DFT results

According to r2SCAN+D3(BJ)-ATM, rubidium lithium molybdate (I-4, No. 82) has an effective mass of electrons of 2.33 m_e.
At the r²SCAN level, orthorhombic indium vanadate (-0.75% biaxial strain in the (100) plane) shows a lowest optical phonon frequency at Γ (imaginary shown as negative) of 106.9 1/cm, a mean high-frequency relative permittivity of 3.881 and a mean long-wavelength refractive index of 1.970.
At the PBEsol level, Lu4S3O4 (Amm2, No. 38) (on the lattice of Y4S3O4) shows a lowest optical phonon frequency at Γ (imaginary shown as negative) of 64.13 1/cm, a mean high-frequency relative permittivity of 6.701 and a mean long-wavelength refractive index of 2.589.
According to CHGNet 0.3.0+D3(BJ) (machine-learned potential), Ag5BrI4 (I4/mmm, No. 139) has an average volume per atom of 26.8 Å3/atom.
At the EAM (force field) level, Fe4Pt5 (I4/mmm, No. 139) (remark: doubtful: the cell is unstable against strain in DFT) shows an elastic tensor component C44 of 92.22 GPa, a Poisson's ratio (Hill) of 0.372, a longitudinal sound velocity v_l (polycrystalline) of 4.217 km/s, a polycrystalline shear wave velocity of 1.905 km/s and a Θ_D (elastic) of 271.8 K.
At the HISS level, AlGa3Si2O10 (Pnn2, No. 34) (remark: doubtful: it includes the strain energy of another functional's geometry) shows a mixing energy relative to Al2SiO5 and Ga2SiO5 in the Pnnm structure of 3.000 meV per atom.
At the HSEsol level, hcp hafnium (P63/mmc, No. 194) (+1% biaxial strain in the (10-10) plane) shows an average volume per atom of 22.4 Å3/atom. When unstrained Hf (P63/mmc) is measured, the volume is 22.35 Å³/atom (diffraction).
At the PBEsol+DMFT level, RhPtNiAl3 (P3m1, No. 156) (-3% biaxial strain in the (0001) plane) shows a calculated electronic band gap of 0.00 eV.
According to PBEsol, δ-Pd2Al3 (remark: without LO-TO splitting) has a highest-frequency Γ mode without LO–TO splitting of 340 1/cm.
According to r²SCAN, BaMg2SbBi (P3m1, No. 156) has a harmonic mean of the directional hole effective masses of 0.221 m_e.
At the HSE06 level, La6Cu2SiGeSe14 (P3, No. 143) (-3.6% uniaxial strain along [1-100], other dimensions held) shows a calculated minimum direct energy gap of 2.374 eV, a strain energy of 10.78 meV per atom and an axial stress under uniaxial loading (tensile positive) of -3.867 GPa.
According to PET-OMat-S (machine-learned potential), W2Rh3Zn (P4/mmm) has a bulk modulus B of 231 GPa.
At the PBEsol level, Rb2NaRhF6 (Fm-3m, No. 225) shows a lowest optical phonon frequency at Γ (imaginary shown as negative) of 67.26 1/cm, an average κ_L at 300 K of 1.393 W m-1 K-1 and a directionally averaged lattice thermal conductivity at 300 K without isotope scattering of 1.395 W m-1 K-1.
At the rVV10 level, VS2 (R3m) shows an electronic density of states near the Fermi level (within about 0.2 eV) of 0.491 states/eV per atom, an average electron speed at the Fermi level of 1.567 10⁵ m/s, a spin polarisation in the vicinity of the Fermi level of -63.25 % and a largest on-site spin moment of 0.783 μ_B.
At the HISS level, Ag2GeS2Te (Cmc21, No. 36) shows a calculated minimum direct energy gap of 1.975 eV.
According to PBEsol, Pd2NiGe4 (R-3m, No. 166) has a lowest optical phonon frequency at Γ (imaginary shown as negative) of 59.79 1/cm.
At the r²SCAN level, Hf5S (C2/m, No. 12) shows a S-site bond length averaged over the 12 nearest neighbours of 3.067 Å.
According to r2SCAN+D3(BJ), MgCaO2 (R-3m, No. 166) (-2.4% biaxial strain in the (0001) plane, other dimensions held) (remark: without LO-TO splitting) has a highest-frequency Γ mode without LO–TO splitting of 568 1/cm.
At the r²SCAN level, MgZn2SeTe2 (P3m1, No. 156) shows a calculated electronic band gap of 1.26 eV.
According to mBEEF, GeSi5C2 (Pmm2) (+2.4% uniaxial strain along [100]) has a strain energy of 6.442 meV per atom and an axial stress under uniaxial loading (tensile positive) of 5.812 GPa.
At the r²SCAN level, CaFePtSi2 (I-4m2) shows an average volume per atom of 16.1 Å3/atom.
According to PBEsol, YTlSTe (R3m) has an effective mass of electrons of 0.94 m_e.
According to RPA@r2SCAN, RbKPdC2 (P3m1, No. 156) has a heat of formation of -0.07 eV/atom.
At the PBEsol level, BaSrAuSb (F-43m) (remark: doubtful) shows a low-frequency dielectric constant of 34.6.